Compound	Symmetry	Case	Method	Remark	Result	measured
ordered W₀.₅Mo₀.₅Se₂	Pmma, #51	freestanding sheet, 1 layer	rVV10	-	calculated bandgap energy 1.41 eV	W0.5Mo0.5Se2 (monolayer, P63/mmc): optical gap = 1.57 eV (monolayer, 300 K, photoluminescence)
Ga₄InAlAs₆	Cm, #8	germanium incorporated on the arsenic sublattice (site 3 of 4), 1 in 18	DFT (r2SCAN)	-	calculated largest energy gap near the Fermi level 0.832 eV; calculated energy of the lowest unoccupied state relative to the highest occupied state 0.000 eV	-
AlIn₂As₃(100) surface	I4̄m2, #119	6.3 Å film	DFT-LDA	-	calculated bandgap energy 0.33 eV	-
MgCdZn2O4	Cm	(010) surface, 5.0 Å film	DFT (PBEsol)	-	average nearest-neighbor distance 1.933 angstrom; extent of the slab's atomic coordinates along the surface normal 3.576 angstrom; separation of the closest pair of atoms 1.862 angstrom	-
Te₁₁Se	P1, #1	neutral tellurium vacancy defect (site 4 of 6), 36-atom cell	DFT (PBEsol)	-	mean radial shift ⟨Δr⟩ of the defect's first neighbours (negative if inward) -0.064 angstrom; maximum host-atom displacement 0.200 angstrom	-
alpha-Bi(0001) surface	-	11.6 Å film	revPBE	doubtful	average DOS within approximately ±0.2 eV of the Fermi level 0.085 states/eV per atom	-
ordered Hf₀.₅Zr₀.₅Se₂(100) surface	I4̄m2, #119	7.9 Å film	PET-OMat-S (machine-learned potential)	doubtful: the cell's symmetry or starting geometry may have kept it from a lower structure	γ_surf 0.28 J/m2	-
SnZrSTeSe₂	-	freestanding sheet	DFT-LDA	doubtful	WF 5.55 eV	-
Ca₆N₂BiSb	Fm3̄m, #225	-	PET-OMAD-S+D3(BJ) (machine-learned potential)	-	volume per atom 21.4 Å3/atom	-
ordered Ge₀.₂₅Si₀.₇₅	P3m1, #156	neutral germanium vacancy defect, under -1.5% of biaxial strain in the (0001) plane, 36-atom cell, Si-rich	DFT-LDA	doubtful: it includes the strain energy of another functional's geometry	defect formation enthalpy ΔH_f 3.51 eV	-
Nb₃TaAsP₃(010) surface	Cm, #8	8.4 Å film	DFT (PBE)	-	γ_surf 2.54 J/m2	-
Lu2O3	P-3m1	(0001) surface, 5.6 Å film	DFT (r2SCAN)	doubtful: it includes the strain energy of another functional's geometry	γ_surf 0.92 J/m2	-
Zr₂TiHfO₈	C222, #21	-	DFT (PBEsol)	-	average high-frequency dielectric constant 4.872; long-wavelength index of refraction (isotropic average) 2.207	-
rutile CoF₂	-	neutral interstitial lithium atom, under -1.6% of biaxial strain in the (001) plane, 24-atom cell	DFT (r2SCAN)	-	calculated largest energy gap near the Fermi level 1.213 eV; calculated energy of the lowest unoccupied state relative to the highest occupied state 0.000 eV	-
Al₂AsPO₈	I4̄, #82	neutral oxygen self-interstitial, 24-atom cell	HSE06@PBE	-	calculated largest energy gap near the Fermi level 5.414 eV; calculated energy of the lowest unoccupied state relative to the highest occupied state 5.414 eV	-
galena (PbS)	Fm3̄m, #225	(001) slab, 5.9 Å film	DFT (PBEsol)	-	ionization potential 4.44 eV	PbS (Fm-3m): ionisation energy = 5 eV (photoemission threshold)